- MnRh3N [Pm-3m]: r²SCAN ρ 9.58 g/cc, energy above the lowest-energy combination of other phases 165 meV atom⁻¹, atomisation energy per atom 4.94 eV per atom, total DOS at the Fermi energy 0.60 per eV per atom
- LiSr3SbO6 [R-3c, #167]: r²SCAN theoretical smallest valence-to-conduction band separation at the same k-point 4.39 eV
- Sr2FeO3Br [P4/nmm, #129]: r2SCAN+rVV10 spin polarisation of the current along its most favourable direction 0.0 %, max. AM spin splitting 0.00 eV, average altermagnetic (AM) splitting of opposite-spin bands 0.000 eV
- Ca2PCl [R-3m]: r²SCAN magnetization M 0.00 Bohr magnetons per atom
- FeIr3 [Pmm2, #25]: r²SCAN atomic volume 13.8 Å³ per atom
- GdCrTeO6 [P-31c, #163]: r2SCAN+U formation energy from the elements -2.38 eV per atom
- Na2EuSiO4 [I-42m, #121]: r²SCAN atomic volume 13.0 Å³ per atom
- BaMgMnBi2 [I-4m2, #119]: r²SCAN formation energy from the elements -0.64 eV per atom
- Cs3AgS2 [R-3c, #167]: r2SCAN+rVV10 static ε_r 6.4
- cadmium metasilicate [C2/c, #15]: r²SCAN formation energy from the elements -2.34 eV per atom [measured: CdSiO3 (phase not stated): formation enthalpy = -1189 kJ/mol (298 K)]
- Sr4HgCdSn2 [P4/mmm]: r²SCAN atomic volume 32.7 Å³ per atom
- TlHgCl3 [P3121, #152]: r2SCAN+rVV10 atomic volume 28.5 Å³ per atom
- hafnium(IV) oxide [P42/m, #84]: r²SCAN formation energy from the elements -3.60 eV per atom [measured: HfO2 (phase not stated): formation enthalpy = -3.955 eV/atom (298.15 K, combustion calorimetry)]
- vacancy-ordered double perovskite caesium hexachloroplumbate(IV): PBE ρ 3.56 g/cc, atomisation energy per atom 2.83 eV per atom
- strontium monoaluminate [R-3, #148]: r²SCAN magnetization M 0.00 Bohr magnetons per atom
- dirubidium peroxide [Cmce, #64], start: HSE06: GW (G0W0@HSE06) theoretical energy band gap 5.20 eV
- PdAs2O6 [P-31m]: HSE06 theoretical smallest valence-to-conduction band separation at the same k-point 3.57 eV, ρ 6.17 g/cc
- NaMg2GaS4 [I-4, #82]: r²SCAN formation energy from the elements -1.34 eV per atom
- dilithium carbonate [Cmc21, #36]: r2SCAN0 theoretical smallest valence-to-conduction band separation at the same k-point 8.89 eV, ρ 2.17 g/cc, energy above the lowest-energy combination of other phases 31 meV atom⁻¹ [measured: Li2CO3 (C2/c): optical gap = 7.5 eV (roughly, between 7.1 and 7.6 eV by the onset's assumed shape, at 295 K, by reflection electron energy loss spectroscopy); Li2CO3 (monoclinic, C2/c): density = 2.11 g/cm³ (298 K)]
- Na2BaTiSe4 [Fddd, #70]: PBE atomic volume 29.5 Å³ per atom
- Li3Nb4S8 [P-3m1, #164]: r²SCAN magnetization M 0.00 Bohr magnetons per atom
- YScH4 [P4/mmm]: PBE theoretical energy band gap 0.00 eV
- NaCuNiF6 [R3, #146]: r²SCAN magnetization M 0.00 Bohr magnetons per atom
- LiBeBO3 [Cc, #9]: r²SCAN atomic volume 7.0 Å³ per atom [measured: LiBeBO3 (P-1): volume = 8.54 Å³/atom (293 K, diffraction)]